{"formula": "P₃Ti₅", "sg": "P6₃/mcm, no. 193", "xc": "PBEsol", "enthalpy of formation [eV atom⁻¹]": -1.23}
{"formula": "Ho3SnSe2", "sg": "Immm", "case": "(010) surface", "xc": "r2SCAN+rVV10", "surface formation energy [J/m2]": 0.82}
{"formula": "Rb2Zn3SiAs4", "sg": "Ibam", "xc": "r2SCAN+rVV10", "modulus of elasticity in shear [GPa]": 22, "Young's modulus [GPa]": 55}
{"formula": "zircon-type lutetium orthovanadate", "sg": "I4₁/amd, no. 141", "case": "start: r²SCAN", "xc": "GW (G₀W₀@r2SCAN)", "theoretical band gap [eV]": 5.12, "expt.": "optical gap = 3.76 eV (at an unstated temperature, by optical absorption, on a single crystal)"}
{"formula": "S₂Sb₅Se₅", "sg": "C2/m, no. 12", "xc": "r2SCAN+D4", "volume per atom [Å³ per atom]": 27.2}
{"formula": "Fe₇O₃₂P₈Sc", "sg": "P1, no. 1", "xc": "r2SCAN+U", "ρ [g cm⁻³]": 2.56, "formation energy ΔEcp relative to the most competing phases [meV per atom]": 47}
{"formula": "calcium ferrite (CaFe₂O₄)", "sg": "Pnma, no. 62", "case": "(101) surface, slab: large", "xc": "r²SCAN", "meta-GGA (r2SCAN) adsorption energy for *H [eV]": -1.264}
{"formula": "GeS₄Si", "sg": "I4̄, no. 82", "xc": "G0W0 with spin-orbit coupling", "theoretical band gap [eV]": 4.06}
{"formula": "Li₂Pd₃Sn₂", "sg": "R3m, no. 160", "case": "(0001) surface", "xc": "RPBE", "RPBE adsorption energy of O [eV]": -0.08, "ΔE_ads(OH) at the RPBE level [eV]": -0.98, "E_ads(O) − E_ads(OH) (RPBE) [eV]": 0.90}
{"formula": "Al₇Ta₄Zr₂", "sg": "R3̄m, no. 166", "xc": "r²SCAN", "ρ [g cm⁻³]": 8.25, "formation energy ΔEcp relative to the most competing phases [meV per atom]": 23, "energy of cohesion [eV atom⁻¹]": 5.68, "DOS at the Fermi level [per eV per atom]": 0.59}
{"formula": "In₁₀S₁₄Sn", "sg": "Pm, no. 6", "xc": "G0W0 with the Bethe-Salpeter equation (from r2SCAN)", "remark": "estimated for the indirect exciton, with the direct one at 1.87 eV", "theoretical optical gap E_opt from G_0W_0 plus the Bethe-Salpeter equation [eV]": 1.65}
{"formula": "O₄SiV₂", "sg": "Pnma, no. 62", "xc": "r2SCAN+U", "modulus of elasticity in shear [GPa]": 69, "Young's modulus [GPa]": 178}
{"formula": "wolframite-type magnesium tungsten oxide", "sg": "P2/c, no. 13", "xc": "r²SCAN", "low-frequency dielectric constant": 13.3, "expt.": "static permittivity = 18 (298 K, component eps11, 5-500 kHz)"}
{"formula": "Al₂Fe₃Th", "sg": "P6/mmm, no. 191", "xc": "r²SCAN", "modulus of elasticity in shear [GPa]": 66, "Young's modulus [GPa]": 165}
{"formula": "CdCu₂S₂SiTe₂", "sg": "C2, no. 5", "xc": "r²SCAN", "ρ [g cm⁻³]": 5.26, "formation energy ΔEcp relative to the most competing phases [meV per atom]": 59, "energy of cohesion [eV atom⁻¹]": 3.39}
{"formula": "BaBi₂Ga", "sg": "Cccm, no. 66", "xc": "r2SCAN+rVV10", "modulus of elasticity in shear [GPa]": 13, "Young's modulus [GPa]": 34}
{"formula": "Au₂Pd₅Sb", "sg": "I4/mmm, no. 139", "xc": "r²SCAN", "modulus of elasticity in shear [GPa]": 39, "Young's modulus [GPa]": 107}
{"formula": "Ag₃Ge₃P₆Sn₂", "sg": "I4̄3m, no. 217", "case": "(211) surface", "xc": "r²SCAN", "remark": "may be polar", "surface formation energy [J/m2]": 0.81}
{"formula": "N₅ScTi₄", "sg": "Immm, no. 71", "case": "neutral V_N", "xc": "r2SCAN with the RPA's correction", "V_N formation energy (RPA-corrected) [eV]": 2.92}
{"formula": "B₂Ir₃Y", "sg": "P6/mmm, no. 191", "xc": "LDA", "Wulff-shape surface energy Σγ_hkl A_hkl/ΣA_hkl [J/m2]": 2.34, "proportion of the equilibrium particle surface occupied by the dominant facet type [%]": 30, "ECS flatness": 1.123, "equilibrium crystal shape (ECS) elongation": 1, "particle sphericity from the Wulff construction": 0.96, "formation energy of a 5-nanometer particle [eV atom⁻¹]": -0.467}
{"formula": "BiLiTe₂", "sg": "R3̄m, no. 166", "xc": "r2SCAN+rVV10", "bulk modulus B [GPa]": 34}
{"formula": "LiSr4Si4N8F", "sg": "P4nc", "case": "(110) surface", "xc": "r²SCAN", "ionization potential (IP) [eV]": 4.13}
{"formula": "zinc-blende boron phosphide", "sg": "F4̄3m, no. 216", "xc": "evGW0 from r2SCAN", "evGW0 direct band gap [eV]": 4.61, "expt.": "BP (F-43m): smallest direct gap = 4.25 eV (film, photo- and electroreflectance)"}
{"formula": "K₂MgS₄Sn", "sg": "C2, no. 5", "case": "spin-paired calculation", "xc": "r2SCAN+rVV10", "volume per atom [Å³ per atom]": 27.2}